Benchmark for K2Cu3As4O12 (C2/m)

### Volume
| source | value | notes |
|---|---|---|
| r²SCAN | 14.04 Å³/atom | calculated |
| r²SCAN+U | 14 Å³/atom | calculated |
| experiment | 13.99 Å³/atom | diffraction |